Simulation summary

Calculations on Na2Co5O10 in P1, No. 1 with r2SCAN+U yield a formation energy of -1.25 eV/atom.
With DFT (PBE), we obtain for Rb3NaO2 in Ibam a volume of 23.1 Å3/atom.
Calculations on Zr2N2Se in P63/mmc, No. 194 with hybrid DFT (HSE06) yield a calculated band gap of 1.16 eV.
Calculations on VSiN2 in R-3m, No. 166 (nonmagnetic calculation) with DFT (r2SCAN) yield a volume of 8.1 Å3/atom.
With hybrid DFT (HSE06), we obtain for SnSb2Te4 in R3m, No. 160 a calculated band gap of 0.00 eV.
Calculations on Hf3Nb7 in C2/m, No. 12 (nonmagnetic calculation) with DFT (r2SCAN) yield a volume of 19.3 Å3/atom.
Calculations on K2NiFeO4 in I-4, No. 82 (start: HSE06) with spin-polarised G₀W₀@HSE06 yield a HSE06+G0W0 offset of the lowest empty d level above the conduction band minimum of 0.00 eV.
With r2SCAN+U, we obtain for alpha-cobalt(II) metavanadate a largest atomic magnetic moment of 2.57 μ_B, a saturation magnetic polarisation J_s of 0.00 T and an energy by which FM order is favored over the best competing order of -1 meV per magnetic atom. As measured, CoV2O6 (C2/m) has an ordered moment of 4.77 μB (for Co, including a large orbital part, at 4 K, by neutron diffraction, on a powder) and a saturation moment per atom of 0.5 μB (powder, in a saturating field, 2 K, SQUID-VSM).
With DFT (r2SCAN), we obtain for AlP in I-43d a D_calc of 2.43 g/cm^3, a decomposition energy ΔE_d (compound minus competing phases) of 248 meV atom⁻¹ and a crystal binding energy relative to isolated atoms of 3.99 eV/atom. In the lab, AlP (F-43m) shows a cohesive energy of 193 kcal/mol, or 4.18 eV per atom (four-coordinate structure). In the lab, AlP (cubic, F-43m) shows a density of 2.4 g/cm³ (300 K).
Calculations on Li2MnS3 in C2/m, No. 12 with DFT (r2SCAN) yield a formation energy of -1.15 eV/atom.
Calculations on LaCoC in P42/mmc, No. 131 with DFT (PBEsol) yield a magnetic moment of 0.00 μ_B/atom.
With DFT (r2SCAN), we obtain for VWO4 in I41md, No. 109 a volume of 10.9 Å3/atom.